DFT results

crystal  space group  case  theory  remark  result  observed
CuAl2-type iron distannide  -  -  MVS  -  net magnetization 0.60 μB per atom  -
tetragonal Y2CrPt3Si4  No. 115  -  v2-sregTM  -  mean density of states in a window of roughly ±0.2 eV centred on EF 0.387 states/eV per atom; spin polarisation in the vicinity of the Fermi level -3.39 %; largest on-site spin moment 2.542 μB  -
monoclinic PbGeBr4  No. 12  -  HSE06  -  calculated direct gap Eg,dir 3.074 eV; reciprocal of the direction-averaged inverse hole effective mass 1.078 m_e  -
orthorhombic potassium metatantalate  No. 65  -  r²SCAN  -  average volume per atom 13.4 Å³/atom  KTaO3 (Pm-3m): volume = 12.69 Å³/atom (298 K, diffraction)
triclinic C10H20MgO12  No. 2  -  HLE17  doubtful  reciprocal of the direction-averaged inverse hole effective mass 5.924 m_e  -
tetragonal Hf5NbCo4  No. 123  -  r²SCAN  -  average volume per atom 16.8 Å³/atom  -
orthorhombic Y4SiGeTe2  No. 65  -  r²SCAN  -  average volume per atom 27.4 Å³/atom  -
orthorhombic InAl4P4Sb  No. 44  -  HSE06  -  calculated electronic band gap 0.79 eV  -
ZrCo5  F-43m  -  LDA  -  E_f -0.16 eV atom⁻¹  -
TiCo5  F-43m  -  LAK  doubtful: it includes the strain energy of another functional's geometry  E_f -0.06 eV atom⁻¹  -
LaCuIn  P63/mmc  on the lattice of LaZnIn  PBEsol  -  calculated electronic band gap 0.00 eV  -
trigonal TaMo3S7Te  No. 156  -  rev-vdW-DF2  -  E_f -0.95 eV atom⁻¹  -
monoclinic In5GaAl2Sb8  No. 8  +3% biaxial strain parallel to (001), zero out-of-plane strain  PBEsol  doubtful  E_strained − E_unstrained 13.82 meV/atom  -
tetragonal Hf2GeSiO8  No. 82  -  TASK  -  calculated electronic band gap 6.02 eV  -
orthorhombic CrCu3  No. 59  +1% isotropic strain within the (001) plane  PBEsol  -  calculated electronic band gap 0.00 eV  -
BaMn3O4  Cmmm  -  EV93  doubtful  net magnetization 1.34 μB per atom  -
cubic ScWF6  No. 225  -  optB88-vdW  -  bulk modulus 102 GPa  -
rhombohedral ordered Al0.5Ga0.5  No. 166  -  r²SCAN  -  average volume per atom 16.6 Å³/atom  -
trigonal CoNi2Sn3  No. 164  in the CoNi2Al3 lattice  PBEsol  -  bulk modulus 448 GPa  -
AuSi4Sb2  C2/m  -  r²SCAN  -  cell parameter a 13.85 angstrom; b-axis length 3.801 angstrom; cell parameter along the c axis 6.319 angstrom; mass per unit volume 6.035 g cm⁻³; nearest-neighbor distance averaged over all atoms 2.501 angstrom; ∠(a, c) of the conventional cell 113.8 deg  -
orthorhombic gallium sesquiselenide  No. 62  -  r2SCAN+rVV10  -  E_onset (α = 10 μm⁻¹) 2.783 eV; reflectivity at 589 nm 25.56 %; index of refraction at 589 nm 3.043; 589 nm extinction coefficient 0.061; index of refraction at 193 nm 2.188; 193 nm extinction coefficient 2.209  Ga2Se3 (F-43m): refractive index = 2.7 (Wemple-DiDomenico fit to the index from reflectance below the gap)
Sc3Se2S2  C2/m  +2% uniaxial strain along [010]  N12  -  mean density of states in a window of roughly ±0.2 eV centred on EF 0.470 states/eV per atom  -
rhombohedral W4Cr9  No. 166  -  r²SCAN  -  cell parameter a 4.721 angstrom; cell parameter along the c axis 25.99 angstrom; mass per unit volume 11.95 g cm⁻³; nearest-neighbor distance averaged over all atoms 2.449 angstrom; shortest center-to-vertex distance in the W coordination polyhedron 2.687 angstrom; maximum first-shell bond length around tungsten 2.953 angstrom  -
K3TaSeTe3  Cmc21  Cm order with 39% unlike pairs  PBEsol  -  average volume per atom 36.0 Å³/atom  -
Ca2PdAu3In2  P3m1  -  SevenNet-l3i5 (machine-learned potential)  -  average volume per atom 22.6 Å³/atom  -
rhombohedral Y6MoO12  No. 148  -  HSE06  -  calculated direct gap Eg,dir 3.915 eV; reciprocal of the direction-averaged inverse hole effective mass 2.145 m_e  -
tetragonal RhIn3  No. 136  P = 8 GPa  optB86b-vdW  -  mean density of states in a window of roughly ±0.4 eV centred on EF 0.270 states/eV per atom  -
1T-niobium(IV) sulfide  -  P = 0.5 GPa  r2SCAN+D3(BJ)  -  average volume per atom 19.0 Å³/atom  -
rhombohedral Rb3K2LiP2  No. 166  -  WC  -  conduction-band effective mass 0.16 m_e  -
orthorhombic CuCo5  No. 65  -  r²SCAN  -  net magnetization 1.51 μB per atom  -
LaCuAuGe2  I-4m2  -  vdW-DF-cx  -  calculated electronic band gap 0.00 eV  -
tetragonal HfCo4Ge6  No. 121  -  r²SCAN  -  E_f -0.19 eV atom⁻¹  -